Simulation summary

HSE06 hybrid DFT predicts that c-hafnia has a calculated band-gap energy of 5.3 eV. Measurements on HfO2 (phase not stated) find a band gap of 5.8 eV (approximate value). HSE06@PBE predicts that cubic zirconium oxysulfide ((001) biaxial strain, ε$_∥$ = +2.25%, ε$_⊥$ = 0) has a calculated band-gap energy of 3.8 eV. GGA-PBEsol gives Na4H3F (space group Pm-3m) a calculated band-gap energy of 3.7 eV. TASK predicts that cesium hexachlorotitanate (space group Fm-3m, No. 225) has a calculated band-gap energy of 3.0 eV. In the lab, Cs2TiCl6 (Fm-3m) shows an optical gap of 2.54 eV (film, optical absorption onset).